Calculated properties

Ga5P4As (Cm, #8) by GGA-PBEsol -> unit cell dimension a 12.85 Å, b lattice parameter 3.876 Å, unit-cell edge length c 9.493 Å
CuRh2Se4 (I41/amd, #141) by r2SCAN meta-GGA -> density of states N(E) averaged over approximately EF ± 0.4 eV 0.437 states/eV per atom
SrLi4CTe (R3m, #160) by r2SCAN+D3(BJ) -> theoretical minimum direct band gap 0.650 eV
CsKH2F4 (I422, #97) by RPBE -> volume per atom 18.4 Å³ per atom
Hf3TiO8 (Immm, #71), (010) slab, 10.0 Å film by HSEsol -> theoretical minimum direct band gap 3.799 eV
HfZrO4 (P21/m), (010) surface, 7.2 Å film by GGA-PBE -> ionization potential (IP) 5.95 eV
Sc2TiSiO7 (Cm, #8) by GGA-PBEsol -> unit cell dimension a 6.394 Å, b lattice parameter 8.654 Å, unit-cell edge length c 4.947 Å, crystal density 3.444 g/cm^3, mean nearest-neighbor separation 1.775 Å, β angle of the conventional unit cell 101.8 deg
K2PtC2 (P-3m1, #164), (11-20) slab, 10.2 Å film by DFT-LDA -> ionization potential (IP) 2.61 eV
FeSi-type RuSi (P213), (001) surface, 4.7 Å film by GGA-PBEsol -> mean nearest-neighbor separation 2.381 Å, film thickness t from the outermost nuclear positions 3.010 Å, shortest interatomic distance 2.378 Å
trigonal Te (P3121), (0001) surface, 7.9 Å film by HSE06+D3(BJ) -> E_vac − EF 5.10 eV [expt.: Te (P3121): work function = 4.7 eV (polycrystal, preferred literature value)]
CoNi2, (0001) thin film, about 12 Å thick ({111} on the underlying cubic axes) by optB88-vdW -> E_vac − EF 4.91 eV
In4TeSe2S (P3m1), neutral Se vacancy (site 2 of 2), 32-atom cell, from the pure elements by MACE-MPA-0+D3(BJ) (machine-learned potential) -> E_form 2.50 eV
Si3Ge3N8 (R3) by GGA-PBEsol -> unit cell dimension a 9.373 Å, unit-cell edge length c 5.755 Å
TaMoN2 (P-3m1, #164), neutral N vacancy defect (site 2 of 2), 32-atom cell, from the pure elements by r2SCAN meta-GGA (remark: doubtful: it includes the strain energy of another functional's geometry) -> E_form 2.69 eV
rock-salt yttrium monobismuthide, (001) slab, 9.5 Å film by r2SCAN+rVV10 -> density of states N(E) averaged over approximately EF ± 0.2 eV 0.084 states/eV per atom
TiTaC2 (P4/mmm, #123), (110) slab, 6.6 Å film by GGA-PBEsol -> surface energy γ 1.79 J m⁻²
TiAu2 (I4/mmm, #139), (001) slab, 4.2 Å film by PET-OMat-S (machine-learned potential) -> surface energy γ 1.34 J m⁻²
Cu2TlTe2 (I4/mmm, #139) by r2SCAN meta-GGA -> density of states N(E) averaged over approximately EF ± 0.4 eV 0.364 states/eV per atom
NaLaTe2 (R-3m, #166), (10-10) slab, 6.6 Å film by HSE06@PBE -> theoretical minimum direct band gap 2.409 eV
Ti2NbN3 (Immm, #71), (010) slab, 8.6 Å film by GGA-PBE -> mean nearest-neighbor separation 2.088 Å, film thickness t from the outermost nuclear positions 6.641 Å, shortest interatomic distance 2.035 Å
orthorhombic platinum monosilicide (Pnma, #62), (010) slab, 9.0 Å film by PET-MAD-S 1.6 (machine-learned potential) -> surface energy γ 1.60 J m⁻²
Si2AsP (Cm, #8), two-dimensional (2D) nanosheet, 2 layers by PBE+D4 (remark: doubtful) -> electron affinity χ 4.14 eV
platinum(IV) selenide, two-dimensional (2D) nanosheet by GGA-PBEsol -> ionization potential (IP) 5.72 eV
CdZn5S4Te2 (Cm, #8) by GGA-PBEsol -> conduction-band effective mass 0.12 m_e
scheelite-type PbWO4 (I41/a), (001) surface, 6.0 Å film by PET-MAD-S 1.6 (machine-learned potential) -> surface energy γ 0.32 J m⁻²
lanthanum copper oxysulfide (P4/nmm, #129), neutral H at an interstitial site, under +1% of biaxial strain in the (001) plane, 32-atom cell by GGA-PBE -> theoretical largest energy gap near the Fermi level 1.465 eV, theoretical energy of the lowest unoccupied state relative to the highest occupied state 0.000 eV [expt.: undoped LaCuOS (ZrCuSiAs type, P4/nmm): band gap = 3.1 eV]
BGSe (Pc, #7), neutral Ga vacancy defect (site 1 of 4), 24-atom cell, from the pure elements by r2SCAN meta-GGA (remark: doubtful) -> E_form 3.31 eV
ThNiIn (P-62m, #189), (10-10) slab, 12.5 Å film by GGA-PBEsol -> surface energy γ 1.57 J m⁻²
t-hafnium(IV) oxide by WC -> theoretical bandgap energy 4.57 eV [expt.: HfO2 (phase not stated): band gap = 5.55 eV]
NaYAsBr (R3m, #160), (11-20) slab, 4.1 Å film by DFT-LDA -> mean nearest-neighbor separation 2.719 Å, film thickness t from the outermost nuclear positions 2.358 Å, shortest interatomic distance 2.627 Å
zinc-blende ZnTe, (110) slab, 10.7 Å film by GGA-PBEsol -> ionization potential (IP) 5.13 eV [expt.: ionisation energy = 5.76 eV ((110) face)]
A15 Ta3Ge (Pm-3n, #223), neutral C at an interstitial site, 32-atom cell by GGA-PBE -> density of states N(E) averaged over approximately EF ± 0.4 eV 0.706 states/eV per atom